{"compound": "tetragonal Pb2TiNbO6", "space_group": "P4/mmm", "method": "MACE-MPA-0 (machine-learned potential)", "remark": "without LO-TO splitting", "highest phonon wavenumber at q = 0 (without LO–TO splitting) [cm^-1]": 455}
{"compound": "zinc-blende GaAs", "system": "+1.5% biaxial strain in the (001) plane", "method": "PBE+D3(BJ)", "remark": "without LO-TO splitting", "highest phonon wavenumber at q = 0 (without LO–TO splitting) [cm^-1]": 272, "observed": "unstrained GaAs (F-43m): highest zone-centre phonon = 268.2 cm⁻¹ (far-infrared ellipsometry)"}
{"compound": "L12 Au3Ni", "space_group": "Pm-3m", "system": "at 4 GPa", "method": "EAM (force field)", "remark": "without LO-TO splitting", "highest phonon wavenumber at q = 0 (without LO–TO splitting) [cm^-1]": 165}
{"compound": "tetragonal TaMoIr2", "space_group": "P4/mmm", "method": "PBEsol", "remark": "without LO-TO splitting", "highest phonon wavenumber at q = 0 (without LO–TO splitting) [cm^-1]": 233}
{"compound": "Hg3Bi2", "space_group": "P-3m1", "method": "PBEsol", "remark": "doubtful: it relaxed to a cell whose proportions differ from the given one's by over 8%; without LO-TO splitting", "highest phonon wavenumber at q = 0 (without LO–TO splitting) [cm^-1]": 101}
{"compound": "TaNbP2", "space_group": "Imm2", "system": "-1% uniaxial strain along [100]", "method": "PBE", "remark": "doubtful: the k-mesh, or the interpolation on it, may be too coarse; without LO-TO splitting", "highest phonon wavenumber at q = 0 (without LO–TO splitting) [cm^-1]": 393}
{"compound": "RuPdIr2Ge4", "space_group": "Pm", "method": "SevenNet-0 (machine-learned potential)", "remark": "doubtful: it relaxed to a cell whose proportions differ from the given one's by over 8%; without LO-TO splitting", "highest phonon wavenumber at q = 0 (without LO–TO splitting) [cm^-1]": 214}
{"compound": "WMoSe2Te2", "space_group": "P-6m2", "system": "-0.75% biaxial strain in the (0001) plane", "method": "PBE+D3(BJ)", "remark": "without LO-TO splitting", "highest phonon wavenumber at q = 0 (without LO–TO splitting) [cm^-1]": 339}
{"compound": "w-BN", "space_group": "P63mc", "system": "-3% uniaxial strain along [0001]", "method": "LDA", "remark": "without LO-TO splitting", "highest phonon wavenumber at q = 0 (without LO–TO splitting) [cm^-1]": 1164, "observed": "unstrained BN (hexagonal, AA' stacking, P63/mmc): highest zone-centre phonon = 1366 cm⁻¹ (Raman spectroscopy)"}
{"compound": "monoclinic ScTaO4", "space_group": "Pc", "system": "at 3 GPa", "method": "PBEsol", "remark": "without LO-TO splitting", "highest phonon wavenumber at q = 0 (without LO–TO splitting) [cm^-1]": 799}
{"compound": "rhombohedral Ti4TaC5", "space_group": "R-3m", "method": "GFN1-xTB (tight binding)", "remark": "without LO-TO splitting", "highest phonon wavenumber at q = 0 (without LO–TO splitting) [cm^-1]": 659}
{"compound": "monoclinic HfZrO4", "space_group": "Pc", "system": "-0.5% biaxial strain in the (010) plane", "method": "PBEsol", "remark": "without LO-TO splitting", "highest phonon wavenumber at q = 0 (without LO–TO splitting) [cm^-1]": 745}
{"compound": "monoclinic MgZnW2O8", "space_group": "P2", "method": "PBEsol", "remark": "without LO-TO splitting", "highest phonon wavenumber at q = 0 (without LO–TO splitting) [cm^-1]": 891}
{"compound": "orthorhombic Ga2AlSb3", "space_group": "Imm2", "system": "at 6 GPa", "method": "PET-MAD-S 1.6+D3(BJ) (machine-learned potential)", "remark": "without LO-TO splitting", "highest phonon wavenumber at q = 0 (without LO–TO splitting) [cm^-1]": 360}
{"compound": "AuPO2", "space_group": "R-3m", "method": "PET-OMat-S (machine-learned potential)", "remark": "without LO-TO splitting", "highest phonon wavenumber at q = 0 (without LO–TO splitting) [cm^-1]": 500}
{"compound": "InGe2NbO6", "space_group": "P4/mmm", "method": "PBEsol", "remark": "without LO-TO splitting", "highest phonon wavenumber at q = 0 (without LO–TO splitting) [cm^-1]": 813}